First-principles data

GaAlN₂ (P3m1, #156), +2.4% equibiaxial strain in (101̄0) | BEEF-vdW | strain energy: 14.74 meV per atom | avg. in-plane stress (+ = tension): 8.611 GPa
hcp Al (P6₃/mmc, #194) | GGA-PBEsol | N(E) within ~0.2 eV of EF: 0.411 states/eV per atom | average band velocity magnitude at EF: 15.07 10⁵ m/s | direction-averaged Drude plasma frequency: 12.77 eV | ab-plane unscreened plasma frequency: 12.53 eV | unscreened plasma frequency along c: 13.24 eV | direction-averaged ρλ: 4.764 10⁻¹⁶ Ω m² [measured: Al (Fm-3m): plasma energy 15.3 eV (Drude fit to optical data), plasma energy 12.5 eV (Drude fit to optical data), plasma energy 14.8 eV, product of resistivity and mean free path 7.6 10⁻¹⁶ Ω m² (single crystal, by Fuchs' model, residual resistivity against thickness)]
KHCl₂ (I4/mcm, #140) | PET-MAD-S 1.6 (machine-learned potential) | G_VRH: 9.80 GPa | Hill-averaged Young's modulus: 24.76 GPa | C11: 35.60 GPa | C12: 17.40 GPa | C13: 9.50 GPa | C33: 21.62 GPa
BaVF₆ (R3̄m, #166) | HSE06 hybrid DFT | calculated E_gap: 3.24 eV
Hf₄SnS₆Se₄ (P3m1, #156) | HSE06+D3(BJ) | calculated direct gap Eg,dir: 2.092 eV | direction-averaged hole mass mh (harmonic mean): 0.334 m0
Y₄Rh₄Pb₃Si (I4mm, #107) | PET-OMat-S (machine-learned potential) | volume: 22.5 Å³/atom
CaAu2In (I4/mmm) | HISS | volume: 21.4 Å³/atom
Mg₂TeSe (P4/mmm, #123) | r2SCAN meta-GGA | frequency of the highest optical mode at Γ in the computed cell: 241.1 cm-1 | mixing enthalpy with respect to Fm3̄m MgSe and Fm3̄m MgTe: 57.17 meV per atom
Ga₅Al₂As₄Sb₃ (R3m, #160) | HSE06 hybrid DFT | calculated direct gap Eg,dir: 0.238 eV
Cs₂RbTlCl₄ (I4/mmm, #139) | TASK | direction-averaged hole mass mh (harmonic mean): 1.064 m0
ScWN₃ (Pm, #6) | GGA-PBEsol | calculated E_gap: 0.50 eV
CdHg2ZnTeS3 (Amm2), +2.25% shear strain between [010] and [001] | r2SCAN meta-GGA | strain energy: 1.155 meV per atom | shear stress component: 0.624 GPa